DFT results

We ran HSE06+D3 on an atomically thin sheet of 12H polytype of CdI₂ (P3̄m1, No. 164) (2-layer) and found that its theoretical smallest direct gap is 3.568 eV. When CdI2 (P63mc) is measured, the smallest direct gap is 3.8 eV (at an unstated temperature, by optical reflectivity, on a single crystal).
When AlCu₂InSe₄(100) surface (I4̄2m, No. 121) (slab thickness = 5.7 Å) is calculated with HSE12, the theoretical smallest direct gap is 2.034 eV.
When the (110) surface of LaSO (Cmce) (10.7 Å film) is calculated with r²SCAN+D4, the theoretical smallest direct gap is 2.331 eV.
We ran HISS on BrCl₄Na₅(010) surface (C2/m, No. 12) (slab thickness = 8.0 Å) and found that its theoretical smallest direct gap is 5.862 eV.
We ran HSEsol on an atomically thin sheet of GaHgITe (P3m1, No. 156) (1 layer thick) and found that its theoretical smallest direct gap is 2.415 eV and its hole mass (harmonic mean over directions) is 2.898 m_e.
When an atomically thin sheet of Br₂CdO₂Sn₂ (C2/m, No. 12) (2-layer) is calculated with rVV10, the theoretical smallest direct gap is 2.023 eV.
When PoSr(001) surface (Fm3̄m, No. 225) (slab thickness = 16.9 Å) is calculated with PBEsol+SOC, the theoretical smallest direct gap is 0.902 eV.
When AgBS₂(001) surface (C2/c, No. 15) (slab thickness = 6.9 Å) is calculated with HSE06, the theoretical smallest direct gap is 3.730 eV.
We ran HSE06 on Br₄Cl₂NiRb₂(101) surface (I4/mmm, No. 139) (slab thickness = 11.6 Å) and found that its theoretical smallest direct gap is 1.269 eV.
We ran optPBE-vdW on Se₃Ti₂(101̄1) surface (R3̄c, No. 167) (slab thickness = 7.8 Å) and found that its theoretical smallest direct gap is 0.265 eV.
When the (100) surface of RbSrCl2Br (P4/mbm) (11.4 Å film) is calculated with PBEsol+D3(BJ), the theoretical smallest direct gap is 4.292 eV.
When BrHOSr(112̄0) surface (P6₃mc, No. 186) (slab thickness = 10.4 Å) is calculated with HISS, the theoretical smallest direct gap is 6.022 eV.
We ran r2SCAN on CHf₂Se(112̄0) surface (R3m, No. 160) (slab thickness = 5.1 Å) (remark: doubtful: the gap is so narrow that the bands may be crossed or inverted) and found that its theoretical smallest direct gap is 0.070 eV.
We ran optB86b-vdW on Ge₃Sn(112̄0) surface (R3m, No. 160) (8.3 Å film with H-terminated surfaces) and found that its theoretical smallest direct gap is 0.876 eV.
When As₃Ga₂In₃Sb₂(100) surface (Imm2, No. 44) (slab thickness = 4.3 Å) is calculated with PBEsol, the theoretical smallest direct gap is 0.609 eV.
When GaH₂K (Cmcm, No. 63) is calculated with HSE06, the theoretical smallest direct gap is 1.861 eV.
We ran LDA on In₅NP₄(112̄0) surface (R3m, No. 160) (slab thickness = 6.1 Å) and found that its theoretical smallest direct gap is 0.670 eV.
When AsIn₅Sb₄(100) surface (I4̄, No. 82) (slab thickness = 5.1 Å) is calculated with HSE06, the theoretical smallest direct gap is 0.878 eV.
We ran HSE12 on CdHgTe₄Zn₂(010) surface (Cm, No. 8) (slab thickness = 11.1 Å) and found that its theoretical smallest direct gap is 2.287 eV.
We ran r2SCAN on Se₆TiZr₂ (P3̄1m, No. 162) and found that its theoretical smallest direct gap is 0.833 eV.
When SnGe4Si (Cm) is calculated with r²SCAN+D3(BJ), the theoretical smallest direct gap is 0.419 eV.
We ran r2SCAN on As₂BGa(112̄0) surface (P3m1, No. 156) (slab thickness = 3.7 Å) and found that its theoretical smallest direct gap is 1.603 eV.
We ran r2SCAN on TlCO₂H(001) surface (Pnna, No. 52) (slab thickness = 8.7 Å) and found that its theoretical smallest direct gap is 3.324 eV.
We ran HISS on As₂BaCaCd(100) surface (Cmc2₁, No. 36) (slab thickness = 4.4 Å) and found that its theoretical smallest direct gap is 1.344 eV.